DFT results

Task: estimate the PET-MAD-S 1.6 (machine-learned potential) result for a substitutional zirconium impurity at the titanium site (Zr_Ti) (next to 6 N) in TiMoCN [No. 164] (1/8 substitution).
Answer: ΔE_sub 0.7 eV

Q: What does MACE-MPA-0 (machine-learned potential) give for a substitutional iodine impurity at the sulfur site (I_S) in 2H-TaS2 (1/16 substitution) (remark: doubtful: it includes the strain energy of another functional's geometry)?
A: The ΔE_sub is 0.8 eV.

Q: What does r²SCAN give for the (110) face of TaMnCo2 [No. 225] (4.2 Å thick layer)?
A: The average distance from each atom to its closest neighbor is 2.438 angstrom, the distance between the top and bottom atomic planes of the slab is 2.283 angstrom and the separation of the closest pair of atoms is 2.411 angstrom.

Q: What does MACE-MPA-0 (machine-learned potential) give for a substitutional iron impurity at the manganese site (Fe_Mn) in YMn6Sn6 [No. 191] (1/18 substitution)?
A: The ΔE_sub is 0.2 eV.

Q: What does HSE give for the (110) surface of In2PSb [Amm2] (6.4 Å film) (remark: doubtful: it includes the strain energy of another functional's geometry)?
A: The E_surf is 0.3 J/m^2.

Task: estimate the OFR2 result for SrCaAs2P4 [P1].
Answer: average volume per atom 22 Å³ per atom

Q: What does r²SCAN give for SrBiF5 [No. 15]?
A: The average volume per atom is 14 Å³ per atom.

Q: What does AM05 give for a neutral vacancy on the copper sublattice (V_Cu) in CrPt6Cu [No. 225] (cell size N_atoms = 32) (remark: doubtful)?
A: The total magnetic moment per cell is 8.854 μ_B.

Q: What does HSE give for the (311) face of Te [No. 221] (9.5 Å thick layer)?
A: The E_vac − E_F is 5.1 eV.
In experiments on Te (phase not stated), the work function is 4.95 eV (listed as electronic, not thermal, work function).

Task: estimate the vdW-DF2 result for Na2UO3 [No. 12].
Answer: net spin moment 0.3 μ_B/atom

Task: estimate the r2SCAN+rVV10 result for a neutral vacancy on the iron sublattice (V_Fe) (site 2 of 3) in ScFe12 [No. 71] (Fe-rich environment, 26 atoms per supercell) (remark: doubtful: it includes the strain energy of another functional's geometry).
Answer: E_form 2.2 eV

Task: estimate the HISS result for Ni3V2O8 [No. 64].
Answer: calculated largest E_g near the Fermi energy 4.236 eV, calculated E_gap (HOMO-LUMO) 4.236 eV and maximum spin magnetic moment on a single atom 1.752 μ_B
Experiment gives it a band gap of 2.29 eV (Kagome staircase, single crystal, 300 K, optical absorption) and an ordered moment of 2.28 μB (single crystal, for Ni, 0.1 K, single-crystal neutron diffraction).

Task: estimate the GGA-PBEsol result for Mg2Cd5HgTe8 [No. 8].
Answer: isotropic shear modulus μ (Hill approximation) 13.40 GPa, aggregate Young's modulus Y (VRH) 36.15 GPa and Voigt-Reuss-Hill Poisson ratio ν_VRH 0.349

Task: estimate the r²SCAN result for a substitutional carbon impurity at the nitrogen site (C_N) (site 3 of 6) in ZrTiN2 [No. 99] (1/24 substitution).
Answer: a-axis lattice constant 3.145 angstrom, c lattice constant 13.30 angstrom, doped-site bond distance d_avg, averaged over the 6 nearest neighbours 2.241 angstrom and per-atom volume change ΔV/V_0 0.325 %

Task: estimate the r²SCAN result for a substitutional bromine impurity at the selenium site (Br_Se) (site 1 of 6) in a sheet of WMo4S4Se6 (1/12 substitution) (remark: doubtful).
Answer: E_vac − E_CBM 4.3 eV

Q: What does N12-SX give for the (110) face of TiRhAs [No. 216] (4.1 Å thick layer)?
A: The calculated bandgap is 1.0 eV.

Task: estimate the r²SCAN result for a substitutional fluorine impurity at the oxygen site (F_O) (3-fold site) in Na2CoSnO4 [No. 10] (1/16 substitution).
Answer: total magnetic moment per cell 11.06 μ_B and maximum spin magnetic moment on a single atom 2.497 μ_B

Q: What does r²SCAN give for the (110) face of Ta2NbRu [No. 225] (9.0 Å thick layer)?
A: The electronic DOS in a window of about ±0.2 eV centered on the Fermi energy is 0.899 states/eV per atom.

Task: estimate the PBE0 result for a neutral copper antisite on the iron site (Cu_Fe) in Cu2FeSiSe4 [No. 42] (cell size N_atoms = 32) (remark: doubtful: the moment doesn't fit the electron count, so bands are partly filled on this k-mesh).
Answer: calculated largest E_g near the Fermi energy 1.792 eV, calculated E_gap (HOMO-LUMO) 0.000 eV, total magnetic moment per cell 3.75 μ_B and maximum spin magnetic moment on a single atom 3.453 μ_B

Task: estimate the HSE result for the (110) face of La5SiTe4 [No. 87] (14.2 Å thick layer).
Answer: calculated bandgap 0.0 eV

Task: estimate the r2SCAN+D3(BJ) result for orthorhombic perovskite ScAlO3.
Answer: calculated largest E_g near the Fermi energy 5.206 eV and calculated E_gap (HOMO-LUMO) 5.206 eV

Q: What does r²SCAN give for a neutral Co-on-Si antisite (site 1 of 5) in CoNi4Si10 [C2/m] (45-atom cell, from the pure elements)?
A: The E_form is 0.3 eV.

Task: estimate the HSE result for Mg5STe3Se [No. 8].
Answer: calculated bandgap 2.7 eV

Task: estimate the HSE result for the (110) face of PdCuAl2 [No. 225] (8.5 Å thick layer).
Answer: E_vac − E_F 4.8 eV